First-principles data

formula	functional	volume [Å³/atom]	measured
ilmenite-type GeMgO3	DFT-PBE	10.1	volume 9.67 Å³/atom (diffraction)